monoclinic WTi<sub>3</sub>Si<sub>3</sub>Ge (space group No. 6) by r2SCAN meta-GGA => V/N 15.0 Å^3/atom
monoclinic LuScIn<sub>4</sub>S<sub>8</sub> (space group No. 12) by GGA-PBEsol => V/N 23.4 Å^3/atom
trigonal ordered W<sub>0.75</sub>Mo<sub>0.25</sub>S<sub>0.75</sub>Se<sub>1.25</sub> (space group No. 156), external pressure of 4.5 GPa by PET-MAD-S 1.6+D3(BJ) (machine-learned potential) => V/N 18.1 Å^3/atom
tetragonal RuPt (space group No. 129) by GGA-PBEsol => V/N 14.2 Å^3/atom
Li3BrICl (space group Cc), +0.75% biaxial strain in the (100) plane by r2SCAN meta-GGA => V/N 26.0 Å^3/atom
tetragonal ordered SrMo<sub>2</sub>Si<sub>1.5</sub>Ge<sub>0.5</sub>C (space group No. 107) by r2SCAN meta-GGA => V/N 16.7 Å^3/atom
tetragonal LaGa<sub>6</sub>Al (space group No. 123) by WC => V/N 19.9 Å^3/atom
rhombohedral CSbO<sub>3</sub> (space group No. 166) by r2SCAN+rVV10 => V/N 12.7 Å^3/atom
tetragonal CaRhSi (space group No. 129) by GGA-PBEsol => V/N 19.1 Å^3/atom
tetragonal CaNiAgSi<sub>2</sub> (space group No. 119) by r2SCAN meta-GGA => V/N 17.0 Å^3/atom
Sc2PbS4 (space group R-3m) by rVV10 => V/N 26.2 Å^3/atom [experimental value: Sc2PbS4 (Pnma): volume 21.40 Å³/atom (diffraction)]
LiCa2AgCl6 (space group R3) by GGA-PBEsol => V/N 23.7 Å^3/atom
CaNiZnSi2 (space group I-4m2) by r2SCAN meta-GGA => V/N 16.1 Å^3/atom
triclinic NbS<sub>2</sub>Br<sub>2</sub> (space group No. 2) by HSE06+D3(BJ) => V/N 23.1 Å^3/atom
hexagonal SrPtCu<sub>4</sub> (space group No. 187) by GGA-PBEsol => V/N 15.9 Å^3/atom
rhombohedral ZrSi<sub>3</sub>C<sub>4</sub> (space group No. 160) by mBEEF => V/N 11.7 Å^3/atom